First-principles data

Q: What does r2SCAN+U give for W16Sr7LiO48 (P1)?
A: The ΔH_f is -2.4 eV per atom.

Q: What does HSE give for Bi2OS2 (P4/nmm)?
A: The calculated energy gap is 1.3 eV.
In experiments on it, the band gap is 0.99 eV (tetragonal layered, CeOBiS2 type, powder, diffuse reflectance).

Task: estimate the GGA-PBEsol result for Ta5Au (Cmmm).
Answer: magnetization M 0.0 μB/atom

Task: estimate the r²SCAN result for the (001) V3Ba2O9 surface (P2_1).
Answer: ionisation energy 4.7 eV